First-principles data

DFT (r2SCAN) run on Yb2AlSi2 (P4/mbm, No. 127) finished: volume = 19.9 Å^3/atom; vs experiment: volume 19.34 Å³/atom (diffraction)
r2SCAN+rVV10 run on Na(H3PO4)(HSO4) (P21, No. 4) finished: volume = 10.2 Å^3/atom